Computed values

monoclinic rubidium sodium bromide (Rb2Na3Br5) (C2/m)
functional: PET-OMat-S (machine-learned potential)
remark: without LO-TO splitting
maximum zone-center phonon frequency (no LO-TO splitting): 176 cm⁻¹

scheelite-type YAsO4
functional: r²SCANh
calculated band gap: 5.88 eV

monoclinic Sc8RuPtPd4Zn2 (C2/m)
functional: HISS
calculated band gap: 0.00 eV

rhombohedral BaFe2P2O8 (R-3), tin on the phosphorus site, 12.5% Sn doping
functional: MS-B86bl
M_tot per cell: 33 μB
maximum local spin moment: 3.735 μB

tetragonal Zr4O4Te3S (I4mm)
functional: rev-vdW-DF2
remark: doubtful: the cell and its end members may not have kept one structure
enthalpy of mixing ΔH_mix from the P4/nmm end members ZrOTe and ZrOS: 36.55 meV/atom

trigonal lanthanum aluminum silicide (LaAl2Si2) (P-3m1), neutral missing lanthanum atom, pure-element reservoirs, 45-atom supercell
functional: r²SCAN
remark: doubtful
energy of formation: 3.37 eV

tetragonal silver copper aluminum selenide (AgCuAl2Se4) (I-42m), (100) facet, t_film = 8.4 Å
functional: r²SCAN
electron affinity χ: 4.75 eV

NbIr2 (I41/amd), (101) surface, 7.7 Å film
functional: LDA
remark: doubtful: it includes the strain energy of another functional's geometry
surface energy γ: 3.80 J m-2

tetragonal beryllium copper bromide (BeCu2Br4) (I-42m), (100) facet, t_film = 5.6 Å
functional: PBEsol
electron affinity χ: 3.13 eV

tetragonal La-Pt-Zn-Ga compound La2PtZn3Ga4 (P-4m2)
functional: optPBE-vdW
DOS within ~0.4 eV of E_F: 0.462 states/eV per atom

cesium sodium scandium hydride (Cs2NaScH6), film, in (110) orientation,, with a thickness of about 9 Å
functional: optB88-vdW
electron affinity χ: 2.54 eV

ScNbO4 (C2/c), (110) surface, 9.0 Å film
functional: HSEsol
calculated lowest direct bandgap: 4.695 eV
experimental value: ScNbO4 (P2/c): optical gap = 4.8 eV (from a fit with excitons, not a Tauc plot, at room temperature, by diffuse reflectance, on a powder)

CrB-type NbB (Cmcm), Pt substituting for Nb, 1 in 14
functional: HISS+SOC
DOS within ~0.4 eV of E_F: 0.233 states/eV per atom

stannite-type Cu2ZnSnS4, yttrium on the tin site, substituted fraction x = 1/4
functional: r²SCAN
ΔE_sub: -3.30 eV

cubic Ca3SbBr3 (Pm-3m), tin on the antimony site, substituted fraction x = 1/4
functional: r²SCAN
M_tot per cell: 1 μB
maximum local spin moment: 0.335 μB

CuAl2O4 spinel
functional: PBEsol
M_tot per cell: 7.999 μB
maximum local spin moment: 0.632 μB

tetragonal Co-Ag-Zn compound CoAg3Zn4(110) surface (P4/mmm), t_film = 6.0 Å
functional: r²SCAN
spin polarisation near the Fermi level: -12.80 %
maximum local spin moment: 1.743 μB

monoclinic Y8P3S4 (C2/m), neutral missing sulfur atom (site 3 of 3), pure-element reservoirs, 30-atom supercell
functional: r²SCAN
energy of formation: 5.03 eV

orthorhombic La-Zr-Sn compound LaZr2Sn(001) surface (Cmcm), t_film = 6.6 Å
functional: r²SCAN
workfunction: 3.37 eV

monoclinic niobium boride (Nb2B3) (C2/c)
functional: r²SCAN+SOC
DOS within ~0.4 eV of E_F: 0.275 states/eV per atom

B2 NiAl (Pm-3m), Re substituting for Ni, 1 in 16
functional: r²SCAN
DOS within ~0.4 eV of E_F: 0.461 states/eV per atom

orthorhombic GeTiO4 (Pmmm)
functional: SevenNet-0 (machine-learned potential)
average volume per atom: 10.3 Å³ per atom

rhombohedral beryllium zinc selenide (Be2Zn3Se5) (R3m), (11-20) facet, t_film = 7.7 Å
functional: vdW-DF2
E_vac − E_VBM: 6.11 eV

trigonal Sn3SSe5 (P31m)
functional: rev-vdW-DF2
incompressibility: 33 GPa